We ran ωB97X on stannite-type Cu₂CdGeTe₄ (+1.6% uniaxial strain along [001]) and found that its calculated VBM–CBM gap is 4.67 eV. We ran hybrid DFT (HSE06) on LiBSiS₄ [I4̄, #82] and found that its calculated VBM–CBM gap is 4.02 eV. When TiTaWAg [P4mm, #99] is calculated with N12-SX, the calculated VBM–CBM gap is 0.00 eV. When Zn4SnSe5 [I4/mmm] (on the lattice of Cd4SnSe5) is calculated with hybrid DFT (HSE06), the calculated VBM–CBM gap is 0.00 eV. When SnPbHgO2Cl2 [Cm] is calculated with DFT-LDA, the calculated VBM–CBM gap is 1.87 eV. We ran hybrid DFT (HSE06) on LiCuAl₂S₄ [I4̄, #82] and found that its calculated VBM–CBM gap is 3.62 eV. When ordered Mg₀.₂Hg₀.₆Zn₀.₂S [R3m, #160] is calculated with HSE12s+SOC, the calculated VBM–CBM gap is 1.16 eV. We ran evGW@r²SCAN on YBiSbInO₆ [R3, #146] (at 2 GPa) and found that its calculated VBM–CBM gap is 4.44 eV. We ran BEEF-vdW on TlO₃Br [R3m, #160] and found that its calculated VBM–CBM gap is 3.68 eV. We ran hybrid DFT (HSE06) on LiPN2 [I-42d] and found that its calculated VBM–CBM gap is 5.13 eV. When RuCoNiAl₃ [P4mm, #99] (-1% biaxial strain in the (001) plane) is calculated with hybrid DFT (HSE06), the calculated VBM–CBM gap is 0.00 eV. We ran hybrid DFT (HSE06) on Li2ZrO3 [C2/c] and found that its calculated VBM–CBM gap is 6.20 eV. In the lab, it shows a smallest direct gap of 5.5 eV (powder, UV-vis diffuse reflectance). We ran evGW0@PBEsol on CdZn₂Se₃ [Cc, #9] and found that its calculated VBM–CBM gap is 1.91 eV. When SrCuPF [P4/nmm, #129] is calculated with DFT-LDA, the calculated VBM–CBM gap is 0.00 eV. When cubic CdS [F4̄3m, #216] (+1.5% uniaxial strain along [111], other dimensions held) is calculated with AM05, the calculated VBM–CBM gap is 1.01 eV. When unstrained CdS (zincblende, F-43m) is measured, the band gap is 2.4 eV (300 K, direct). When CdSn₂I₃Br₃ [Cm, #8] is calculated with hybrid DFT (HSE06), the calculated VBM–CBM gap is 2.46 eV. When H-phase Ti₂AlN (+2.25% shear strain between [0001] and [11-20]) is calculated with HSE12s, the calculated VBM–CBM gap is 0.00 eV. Experiment gives unstrained Ti2AlN (MAX phase, P63/mmc) a band gap of 0 eV (a metal, no gap). When SrH₄O₂Cl₂ [C2/m, #12] is calculated with DFT (r2SCAN), the calculated VBM–CBM gap is 5.90 eV. When RbSnInBr₄Cl₂ [C2, #5] (-2.4% biaxial strain in the (001) plane) is calculated with hybrid DFT (HSE06), the calculated VBM–CBM gap is 3.02 eV. When Ru₇Rh [Fm3̄m, #225] is calculated with DFT-LDA, the calculated VBM–CBM gap is 0.00 eV. When ordered SrMgSi₀.₅Ge₀.₅ [Pmc2₁, #26] is calculated with optPBE-vdW (remark: doubtful: the gap is so narrow that the bands may be crossed or inverted), the calculated VBM–CBM gap is 0.07 eV. We ran hybrid DFT (HSE06) on Sc₂SiSe [P4/mmm, #123] and found that its calculated VBM–CBM gap is 0.00 eV. When KScO₂ [P6₃/mmc, #194] is calculated with hybrid DFT (HSE06), the calculated VBM–CBM gap is 5.42 eV. When Zn₃Se₂Te [P3m1, #156] is calculated with DFT-LDA, the calculated VBM–CBM gap is 0.32 eV.